ceria (CeO2) (space group Fm-3m); r2SCAN meta-GGA; average volume per atom 13 Å^3/atom; vs measured: volume 13.19 Å³/atom (295 K, diffraction)
W$_{2}$RuCu (space group I4/mmm), in the Ta$_{2}$RuCu lattice; revPBE; DOS near E$_{F}$ (about ±0.2 eV) 0.965 states/eV per atom; mean Fermi velocity ⟨v$_{F}$⟩ 3.354 10⁵ m/s
Ga2NP (space group Pmc21); HSE03; computed bandgap 0.9 eV
CaTl$_{3}$ (space group Pm$\bar{3}$m); DFT-LDA; computed bandgap 0.0 eV; vs measured: band gap 0 eV (a metal, no gap)
K3BrO (space group Pm-3m), on the lattice of K3AuO; HSE06@PBE; computed bandgap 2.4 eV
Janus SnSSe (space group P3m1), +3% biaxial strain in the (0001) plane, other dimensions held; PBE+D3(BJ); lowest zone-center optical phonon frequency (negative if imaginary) 137.2 cm^-1
zinc-blende BeSe, -2.25% biaxial strain parallel to (001), zero out-of-plane strain; DFT (PBEsol); hole conductivity effective mass (directional harmonic mean) 0.345 m0; E$_{strain}$ 11.97 meV/atom; average in-plane stress (σ$_{xx}$ + σ$_{yy}$)/2 (tensile > 0) -4.623 GPa
delafossite PtCoO$_{2}$, (0001) plane strained biaxially by +3%; DFT (PBEsol); ρ$_{ab}$ (phonon-limited, 300 K) 2.920 μΩ cm; c-axis resistivity due to electron-phonon scattering at 300 K 33790 μΩ cm; electron-phonon mass enhancement parameter λ 0.073; 300 K electron mean free path 48.64 nm; vs measured: unstrained PtCoO2 (delafossite 3R, R-3m): resistivity 1.8 μΩ cm (single crystal, in the basal plane, 295 K, electrical transport); unstrained PtCoO2 (delafossite, R-3m): resistivity 2.1 μΩ cm (single crystal, in the basal plane, 295 K, four-probe a.c. transport)
HfWN$_{2}$ (space group P$\bar{6}$m2); DFT (PBEsol) (remark: without LO-TO splitting); highest Γ-point phonon frequency 592 cm^-1
trigonal BaSi$_{2}$; DFT (PBE); DOS near E$_{F}$ (about ±0.2 eV) 0.356 states/eV per atom; mean Fermi velocity ⟨v$_{F}$⟩ 5.871 10⁵ m/s
TaMo (space group Pm$\bar{3}$m); DFT (PBEsol); speed of sound (longitudinal, polycrystalline) 5.098 km s⁻¹; aggregate shear-wave velocity V$_{S}$ 2.504 km s⁻¹; Debye characteristic temperature from elastic data 329.9 K
NaTl-type LiGa, (001) plane strained biaxially by -3%; MACE-MPA-0 (machine-learned potential); lowest zone-center optical phonon frequency (negative if imaginary) 147.7 cm^-1
Li4Zn4PN3 (space group P-43m); PBE0; computed bandgap 1.7 eV
Au2S (space group Pn-3m); PW91; computed bandgap 2.1 eV
Be (space group P6$_{3}$/mmc); PBE+D3; lowest zone-center optical phonon frequency (negative if imaginary) 479.5 cm^-1
In3NP2 (space group P3m1); DFT (PBEsol); lowest zone-center optical phonon frequency (negative if imaginary) 44.94 cm^-1